{"formula": "Sc₂Sb₂S₃Se₃", "sg": "R3m", "xc": "HSE06+D3(BJ)", "calculated largest energy gap near the Fermi level [eV]": 1.598, "calculated highest occupied to lowest unoccupied eigenvalue gap [eV]": 1.598}
{"formula": "Zn₃Sn₂O₇", "sg": "Cmc2₁", "xc": "HISS", "calculated largest energy gap near the Fermi level [eV]": 4.040, "calculated highest occupied to lowest unoccupied eigenvalue gap [eV]": 4.040}
{"formula": "Mo₂STe₃", "case": "nanosheet", "xc": "SOGGA", "calculated largest energy gap near the Fermi level [eV]": 1.027, "calculated highest occupied to lowest unoccupied eigenvalue gap [eV]": 1.027}
{"formula": "Sc₂In₃AlN₆", "sg": "Pmm2", "case": "carbon dopant on a nitrogen site (site 4 of 6), 1 in 12", "xc": "r2SCAN+D3(BJ)-ATM", "calculated largest energy gap near the Fermi level [eV]": 1.075, "calculated highest occupied to lowest unoccupied eigenvalue gap [eV]": 0.000}
{"formula": "HCrO2", "sg": "Pc", "xc": "vdW-DF", "calculated largest energy gap near the Fermi level [eV]": 1.695, "calculated highest occupied to lowest unoccupied eigenvalue gap [eV]": 1.695, "lab value": "HCrO2 (phase not stated): optical gap = 3.0 eV (n-type inner layer of passive film on Cr, pH 8.5 buffer, photocurrent spectroscopy)"}
{"formula": "Y₃ScO₆", "sg": "Cmc2₁", "case": "neutral fluorine at an interstitial site, 40-atom cell", "xc": "DFT (LDA)", "calculated largest energy gap near the Fermi level [eV]": 3.967, "calculated highest occupied to lowest unoccupied eigenvalue gap [eV]": 0.000}
{"formula": "α-SrCN₂", "sg": "Pnma", "case": "arsenic dopant on a nitrogen site (site 1 of 2), 1 in 16", "xc": "HSE12", "calculated largest energy gap near the Fermi level [eV]": 4.229, "calculated highest occupied to lowest unoccupied eigenvalue gap [eV]": 4.229}
{"formula": "KAgC₂", "sg": "P4/mmm", "xc": "r2SCAN+D3(BJ)", "calculated largest energy gap near the Fermi level [eV]": 2.469, "calculated highest occupied to lowest unoccupied eigenvalue gap [eV]": 2.469}
{"formula": "SrTiF₆", "sg": "Fm3̄m", "case": "vanadium dopant on a titanium site, 1 in 4", "xc": "hybrid DFT (HSE06)", "remark": "doubtful", "calculated largest energy gap near the Fermi level [eV]": 3.331}
{"formula": "Sr₂GeO₄", "sg": "P2₁/c", "case": "bismuth dopant on a strontium site (8-fold site), 1 in 8", "xc": "DD-RSH-CAM", "calculated largest energy gap near the Fermi level [eV]": 3.148, "calculated highest occupied to lowest unoccupied eigenvalue gap [eV]": 3.011, "net spin magnetization integrated over the cell [μ_B]": 1}
{"formula": "Cs₂CdNiF₆", "sg": "Fm3̄m", "case": "zinc dopant on a cadmium site, 1 in 4", "xc": "HSE12s", "remark": "not the ground state", "calculated largest energy gap near the Fermi level [eV]": 6.438, "calculated highest occupied to lowest unoccupied eigenvalue gap [eV]": 6.438, "net spin magnetization integrated over the cell [μ_B]": 8, "largest on-site spin moment [μ_B]": 1.834}
{"formula": "SnPSe₃", "sg": "Pc", "case": "tellurium dopant on a selenium site (site 6 of 6), 8.33% Te", "xc": "hybrid DFT (HSE06)", "remark": "doubtful: the cells may differ in a second way, such as a distortion that only some of them made, so their differences needn't come from the stated change", "calculated largest energy gap near the Fermi level [eV]": 1.650, "calculated highest occupied to lowest unoccupied eigenvalue gap [eV]": 1.650, "lab value": "undoped SnPSe3 (Pc): band gap = 2.0 eV (77 K)"}
{"formula": "NbGaF₆", "sg": "P312", "case": "tantalum dopant on a niobium site, 1 in 6", "xc": "HSE12s", "calculated largest energy gap near the Fermi level [eV]": 4.959, "calculated highest occupied to lowest unoccupied eigenvalue gap [eV]": 4.959}
{"formula": "Y₃TaO₇", "sg": "P1̄", "case": "chlorine dopant on an oxygen site (site 1 of 7), 1 in 28", "xc": "DD-r2SCANH", "calculated largest energy gap near the Fermi level [eV]": 3.829, "calculated highest occupied to lowest unoccupied eigenvalue gap [eV]": 2.776, "net spin magnetization integrated over the cell [μ_B]": 1, "largest on-site spin moment [μ_B]": 0.404}
{"formula": "HfSiO4", "sg": "I41/amd", "case": "Al substituting for Si, 16.7% Al", "xc": "DFT (PBEsol)", "calculated largest energy gap near the Fermi level [eV]": 5.240, "calculated highest occupied to lowest unoccupied eigenvalue gap [eV]": 0.000, "lab value": "undoped HfSiO4 (amorphous): band gap = 6.0 eV"}
{"formula": "Cu₂WO₄", "sg": "P1̄", "xc": "TASK", "calculated largest energy gap near the Fermi level [eV]": 1.465, "calculated highest occupied to lowest unoccupied eigenvalue gap [eV]": 1.465, "lab value": "Cu2WO4 (P1): band gap = 1.97 eV (powder, diffuse reflectance)"}
{"formula": "Hf2Ti2S5Se3", "sg": "P3m1", "case": "V substituting for Hf (site 1 of 2), 1 in 8", "xc": "LC-ωPBE", "calculated largest energy gap near the Fermi level [eV]": 4.633, "calculated highest occupied to lowest unoccupied eigenvalue gap [eV]": 4.633, "net spin magnetization integrated over the cell [μ_B]": 1, "largest on-site spin moment [μ_B]": 1.069}
{"formula": "B4PAsSb2", "sg": "R3m", "xc": "mBJ", "calculated largest energy gap near the Fermi level [eV]": 1.007, "calculated highest occupied to lowest unoccupied eigenvalue gap [eV]": 1.007}
{"formula": "Cd4ZnS4Te", "sg": "I-4m2", "xc": "DFT (LDA)", "calculated largest energy gap near the Fermi level [eV]": 0.234, "calculated highest occupied to lowest unoccupied eigenvalue gap [eV]": 0.234}
{"formula": "As2SSe2", "sg": "C2/m", "case": "Te substituting for Se (3-fold site), 1 in 12", "xc": "HSE06+D3", "calculated largest energy gap near the Fermi level [eV]": 1.041, "calculated highest occupied to lowest unoccupied eigenvalue gap [eV]": 1.041, "lab value": "undoped As2SSe2 (amorphous): optical gap = 1.62 eV (298 K, glass; edge at 15% transmission, 0.178 cm thick (absorption about 8 cm-1), optical transmission)"}
{"formula": "KCr₅S₈", "sg": "C2/m", "case": "neutral potassium self-interstitial, 28-atom cell", "xc": "HISS", "remark": "not the ground state", "calculated largest energy gap near the Fermi level [eV]": 1.532, "calculated highest occupied to lowest unoccupied eigenvalue gap [eV]": 0.452, "net spin magnetization integrated over the cell [μ_B]": 31, "largest on-site spin moment [μ_B]": 3.386}
{"formula": "CsTlIn₂I₄", "sg": "P2/m", "case": "rubidium dopant on a cesium site, 1 in 4", "xc": "DFT (r2SCAN)", "calculated largest energy gap near the Fermi level [eV]": 2.340, "calculated highest occupied to lowest unoccupied eigenvalue gap [eV]": 2.340}
{"formula": "ScSbO4", "sg": "C2/c", "case": "neutral O vacancy (next to 2 Sb and 1 Sc), 24-atom cell", "xc": "hybrid DFT (HSE06)", "calculated largest energy gap near the Fermi level [eV]": 3.310, "calculated highest occupied to lowest unoccupied eigenvalue gap [eV]": 3.310}
{"formula": "Cd₄S₂SeTe", "sg": "Amm2", "xc": "DFT (r2SCAN)", "calculated largest energy gap near the Fermi level [eV]": 0.756, "calculated highest occupied to lowest unoccupied eigenvalue gap [eV]": 0.756}